- K3AgC4N4 [R3c]: HSE06 theoretical direct band gap 5.992 eV
- MoAu3 intermetallic [Pmmn]: PET-OMat-S (machine-learned potential) VRH shear modulus G 43.52 GPa, Young's modulus E in the Hill approximation 120.2 GPa, Poisson's ratio from the Hill-averaged bulk and shear moduli 0.381, aggregate compressional wave velocity VP 3.701 km/s, isotropic aggregate VS 1.625 km/s, Debye temperature from elastic wave velocities 211.2 K
- TiRh5 intermetallic [Cmmm], at 5 GPa: HSE06 electronic density of states near the Fermi level (within about 0.2 eV) 0.650 states/eV per atom
- Cd2S2Se3Zn3 [R3m]: PET-OMAD-S (machine-learned potential) mean atomic volume 23.3 Å³ per atom
- Ag4NiZn3 intermetallic [P4/mmm]: HSE06 (remark: doubtful: it includes the strain energy of another functional's geometry) formation enthalpy 0.05 eV atom⁻¹
- indium gallium aluminum antimonide (InGa2AlSb4) [I-4], +3% uniaxial strain along [110]: HSE06 mean atomic volume 30.9 Å³ per atom
- strontium calcium gold silicide (Sr2CaAu3Si6) [C2/m]: r2SCAN minimum optical phonon frequency ω_min at the Γ point (imaginary modes negative) 52.45 cm⁻¹
- platinum rhodium silicide (PtRhSi) [F-43m]: HSEsol theoretical bandgap energy 0.00 eV
- B19 PdTi, +3.38% shear strain between [001] and [100]: r2SCAN minimum optical phonon frequency ω_min at the Γ point (imaginary modes negative) 78.84 cm⁻¹
- Cd3HgSSeTe2 [Cm]: PBEsol (remark: doubtful: the gap is so narrow that the bands may be crossed or inverted) theoretical bandgap energy 0.08 eV
- BaCO3 (barium carbonate) [Imm2]: PBEsol mean atomic volume 15.7 Å³ per atom; vs measured: BaCO3 (Pnma): volume = 15.19 Å³/atom (diffraction)
- LaPO3 [R3m]: r2SCAN (remark: doubtful) CBM effective mass 2.73 mₑ
- GeIr3Pt3Si2 [P-62m]: PBEsol minimum optical phonon frequency ω_min at the Γ point (imaginary modes negative) -86.60 cm⁻¹
- As4BeGe2Zn [I-4], +1% uniaxial strain along [110]: HSE06 (remark: without LO-TO splitting) highest-frequency Γ mode without LO–TO splitting 510 cm⁻¹
- CaTa2O6 (calcium metatantalate) [P4/mmm], on the lattice of SrTa2O6: HSE06 theoretical direct band gap 4.191 eV
- ScHgGaAl [Pmmm]: HSE06 theoretical bandgap energy 0.00 eV
- Al2AsIn2P3 [R3m], -1% uniaxial strain along [0001]: mBEEF mean atomic volume 23.4 Å³ per atom
- VPd2Au intermetallic [P4/mmm]: LDA minimum optical phonon frequency ω_min at the Γ point (imaginary modes negative) 77.92 cm⁻¹
- CaZn2La intermetallic [Fm-3m]: BLYP (remark: doubtful) average Fermi velocity 4.200 10⁵ m/s
- Y2Ni2Te [P-6m2], +2% biaxial strain in the (0001) plane: r2SCAN electronic density of states near the Fermi level (within about 0.2 eV) 1.073 states/eV per atom, ΔE vs. the undeformed cell 6.224 meV/atom, half-trace of the in-plane stress tensor (compression negative) 2.347 GPa
- YPd2Sn intermetallic [Fm-3m]: HSE06 minimum optical phonon frequency ω_min at the Γ point (imaginary modes negative) 55.77 cm⁻¹
- BaCaZnAu2 intermetallic [I-4m2]: HSE12s electronic density of states near the Fermi level (within about 0.2 eV) 0.526 states/eV per atom
- PdNiP [P-62m]: r2SCAN electronic density of states near the Fermi level (within about 0.2 eV) 0.587 states/eV per atom
- BaSrAg2S2Se [Cm], at 2 GPa: r2SCAN distance from selenium to the furthest atom in its first coordination sphere 3.200 angstrom, (V − V0)/V0 -3.857 %